Simulation summary

[PBE] MgMnCl4, 2D form: largest spin moment on one atom = 4.453 μB
[PET-OMAD-S (machine-learned potential)] hexagonal HfWN2 in P-6m2, #187: bulk modulus = 291 GPa
[PBEsol] orthorhombic Sn2GeSiO8 in Cmmm, #65: longest distance from Si to its first shell of neighbours = 1.848 Å
[PBEsol] rhombohedral BiAlO3 in R3c, at 10 GPa: lattice constant a = 5.287 Å, lattice constant c = 12.92 Å, density = 9.049 g/cm³, mean distance to the nearest neighbour = 1.964 Å, shortest distance from Al to its first shell of neighbours = 1.862 Å, longest distance from Al to its first shell of neighbours = 1.916 Å; vs expt.: BiAlO3 (R3c) at ambient pressure: a = 5.375, c = 13.391 Å (powder); BiAlO3 (perovskite, R3c) at ambient pressure: density = 8.201 g/cm³ (from unit-cell volume)
[r²SCAN] hexagonal Li8GeO6 in P63cm, #185, under uniaxial strain of +3% in the [1-100] direction: hole mass (harmonic mean over directions) = 2.339 m_e, energy relative to the unstrained cell = 3.234 meV/atom, uniaxial stress, positive in tension = 3.671 GPa
[MACE-MPA-0 (machine-learned potential)] orthorhombic NbVN2 in Pmma, #51, biaxial ε_∥ = +1%, (010) plane: volume = 9.9 Å³/atom
[PET-OMat-S (machine-learned potential)] cubic cobalt(II,III) oxide in Fd-3m, #227: bulk modulus = 192 GPa; vs expt.: bulk modulus = 190 GPa
[PBEsol] cubic molybdenum ditelluride in Pa-3, #205: net moment = 0.67 μB/atom
[PET-MAD-S 1.6 (machine-learned potential)] rhombohedral GaBNSb in R3m, #160, under 12 GPa: volume = 13.8 Å³/atom
[PBEsol] orthorhombic Mg2PbSnS4 in Cmmm, #65 (remark: without LO-TO splitting): top optical phonon = 273 cm-1
[CHGNet 0.3.0+D3(BJ) (machine-learned potential)] rhombohedral KLiBi2O6 in R32, #155, under uniaxial strain of -3% in the [1-100] direction: volume = 13.6 Å³/atom
[r²SCAN] monoclinic Pt4GeSi3 in Pm, #6, under uniaxial strain of +2.4% in the [100] direction: density of states within about 0.2 eV of the Fermi level = 0.233 states/eV per atom
[MACE-MPA-0 (machine-learned potential)] monoclinic PtCoNi2Si4 in Pm, #6: bulk modulus = 174 GPa
[HSE06@PBE] LiC in Immm: calculated smallest direct gap = 4.651 eV
[revPBE] rhombohedral Cs2CdS2O6 in R-3m, #166 (remark: doubtful: it relaxed to a cell whose proportions differ from the given one's by over 8%): energy of formation = -1.39 eV/atom
[PBEsol] tetragonal Li2YInO4 in I-4m2, #119: hole mass (harmonic mean over directions) = 0.850 m_e
[rev-vdW-DF2] hexagonal WMoTe4 in P-6m2, #187: lattice constant a = 3.535 Å, lattice constant c = 14.09 Å, density = 8.608 g/cm³, mean distance to the nearest neighbour = 2.734 Å
[PBE+D3(BJ)] trigonal WReSTe3 in P3m1, #156: density of states within about 0.2 eV of the Fermi level = 0.506 states/eV per atom
[SevenNet-l3i5 (machine-learned potential)] rhombohedral GaAlO3 in R3c, #161: energy relative to the R-3 order = 2.663 meV/atom
[PBEsol] Cu4CdCaSn2S8 in P-42m (remark: doubtful: the gap is so narrow that the bands may be inverted): mean electron mass = 0.07 m_e
[r²SCAN] LaAlGe in I41md: energy of formation = -0.81 eV/atom
[PBE] rhombohedral ScInN2 in R-3m, #166: lattice constant a = 3.286 Å, lattice constant c = 15.77 Å, density = 6.346 g/cm³, mean distance to the nearest neighbour = 2.288 Å
[LDA (VWN)] tetragonal NiCuAl2 in P4mm, #99, lattice parameters set to PtCuAl2 values: density of states within about 0.2 eV of the Fermi level = 0.459 states/eV per atom, mean Fermi velocity = 6.540 10⁵ m/s
[PBE] MoS2, sheet, +2% biaxial strain in its plane: lowest optical phonon at the zone centre (negative if imaginary) = 269.8 cm⁻¹